First-principles data

zinc-blende GaAs (space group F-43m), (1 1 0) surface, 12.2 Å film by RPBE → surface formation energy 0.46 J/m^2; vs measured: surface energy 0.86 J/m² (zinc-blende, (110) face)
ordered W0.5Mo0.5Te2, scandium replacing molybdenum (Sc(Mo)) in a sheet, 1 in 6 by GGA-PBE → average DOS within approximately ±0.4 eV of the Fermi level 0.335 states/eV per atom
cubic SrSi2 (space group P4332), (0 0 1) surface, 6.5 Å film by revTPSS (remark: doubtful: it includes the strain energy of another functional's geometry) → surface formation energy 0.89 J/m^2
monoclinic LuInTa2O8 (space group P2) by optB88-vdW → electron effective mass m* 1.91 m_0
tetragonal AlVSe4 (space group I-4), neutral vanadium-on-aluminum antisite defect, under +1.2% of biaxial strain in the (001) plane, 30-atom cell by GGA-PBEsol → average outward breathing displacement of the defect's nearest neighbours -0.085 angstrom, maximum atomic displacement in the host lattice 0.136 angstrom
B3 BeTe, (1 1 0) surface, 7.9 Å film by GGA-PBE → calculated smallest direct gap 2.352 eV; vs measured: bulk BeTe (F-43m): smallest direct gap 4.2 eV
Ba2SrTi3O9 (space group Amm2), neutral Ti vacancy (site 1 of 3), 30-atom cell by PBE+U → M_tot per cell 4 μB, largest on-site spin moment 0.423 μB
In4Te2SeS (space group Cm) by PBEsol+D3 (remark: doubtful: the gap is so narrow that the bands may be inverted) → electron effective mass m* 0.08 m_0
cubic GaP, neutral vacancy on the phosphorus sublattice (V(P)), 32-atom cell, Ga-rich by r2SCAN+D3(BJ) (remark: doubtful: it includes the strain energy of another functional's geometry) → formation energy E_f 3.11 eV
tetragonal TiBrCl (space group P4/nmm), (1 0 0) surface, 4.6 Å film by HSE → ionisation energy 5.02 eV
beta-SiC, (1 1 0) surface, 13.9 Å film, hydrogen-capped by GGA-PBEsol → calculated smallest direct gap 1.625 eV; vs measured: bulk SiC (3C, F-43m): smallest direct gap 6.0 eV (298 K)
Na3LiC2O6 (space group Cm) by GGA-PBE → average volume per atom 12.1 Å³ per atom
monoclinic HfO2, (0 1 0) surface, 10.3 Å film by HSE06@PBE → calculated E_gap 3.30 eV; vs measured: bulk HfO2 (P21/c): band gap 5.9 eV
4H-SnS2 by WC → calculated E_gap 0.97 eV; vs measured: band gap 2.22 eV (4-layer polytype, optical absorption)
In2Al2PAs3 (space group Cm), (010) surface, 6.1 Å film by HSE06@PBE → calculated smallest direct gap 1.137 eV
monoclinic La3YO6 (space group Cm), nitrogen replacing oxygen (N(O)) (site 5 of 6), 8.33% N by GGA-PBE → calculated maximum gap around the Fermi energy 3.122 eV, calculated energy separation between the highest filled and lowest empty states 0.260 eV